Simulation summary

monoclinic iron(III) oxychloride (FeOCl) (P2/c); r²SCAN; largest spin moment on one atom 3.942 μB
HfTiV2O8 (Pm); HSE06; largest spin moment on one atom 1.042 μB
wurtzite aluminum monophosphide (P6_3mc), neutral point defect V_Al, 36-atom cell; mBJ; largest spin moment on one atom 0.344 μB
GdYAl2O6 (R32); HSEsol; largest spin moment on one atom 6.856 μB
triclinic MoTe4Br (P-1), point defect Cl_Te (site 3 of 4), 1 in 16; optB88-vdW; largest spin moment on one atom 0.318 μB
InAlP2 (P-4m2), neutral In vacancy, 32-atom cell; mBJ; largest spin moment on one atom 0.123 μB
monoclinic In6Al12CN17 (Cm); PBE+D3(BJ); largest spin moment on one atom 0.391 μB
Mg2GeSiN4 (I-4), neutral Si vacancy, 40-atom cell; r²SCAN (remark: doubtful); largest spin moment on one atom 0.585 μB
Al6InGeP6As2 (P1), middle pair; optB88-vdW; largest spin moment on one atom 0.000 μB
monoclinic manganese thiophosphate (MnPS3) (C2/m); LDA (remark: not the ground state); largest spin moment on one atom 4.059 μB [measured: ordered moment 4.43 μB (for Mn, by neutron diffraction)]
trigonal InGa3As2Sb2 (P3m1), neutral point defect V_Ga (site 2 of 3), under +1.6% of biaxial strain in the (0001) plane, 32-atom cell; PW91; largest spin moment on one atom 0.064 μB
RbFeMo2O8 (P-3m1); LDA; largest spin moment on one atom 0.885 μB [measured: RbFeMo2O8 (P-3): ordered moment 3.9 μB (for Fe, 2 K, neutron diffraction)]
2H-barium manganese trioxide (P6_3/mmc); GGA-PBEsol (remark: not the ground state); largest spin moment on one atom 2.398 μB [measured: ordered moment 1.31 μB (for Mn, 1.7 K, neutron powder diffraction)]
orthorhombic Rb2MnS2 (Ibam); r2SCAN+rVV10 (remark: not the ground state); largest spin moment on one atom 4.218 μB
C15b ZrNi5, point defect Nb_Zr, 1 in 4; GGA-PBE; largest spin moment on one atom 0.029 μB
tetragonal manganous sulfide (MnS) (I-4m2); GGA-PBE; largest spin moment on one atom 4.020 μB [measured: MnS (Fm-3m): ordered moment 4.54 μB (powder, for Mn, 4.2 K, neutron diffraction)]
monoclinic TiRhCl6 (C2); LDA; largest spin moment on one atom 0.392 μB
cubic CsRbPdCl6 (F-43m), neutral point defect V_Cl, 36-atom cell; r²SCAN; largest spin moment on one atom 0.504 μB
orthorhombic LiC (Immm), point defect Ga_C, under -1.5% of biaxial strain in the (100) plane, 1 in 16; mBJ; largest spin moment on one atom 0.156 μB
rhombohedral NiClBr (R3m), free-standing 2D crystal, 2 layers; PBE+D2; largest spin moment on one atom 1.433 μB
orthorhombic AsVO4 (Cmcm); revTPSS; largest spin moment on one atom 1.804 μB
trigonal manganese monoselenide (MnSe) (P-3m1); GGA-PBEsol (remark: doubtful); largest spin moment on one atom 3.861 μB
Ti3GeO8 (P2/m), neutral Ti vacancy (site 2 of 2), 48-atom cell; rev-vdW-DF2; largest spin moment on one atom 0.001 μB
rhombohedral GdInN2 (R-3m), (11-20) slab, 7.0 Å film; HSE06+D3(BJ); largest spin moment on one atom 6.875 μB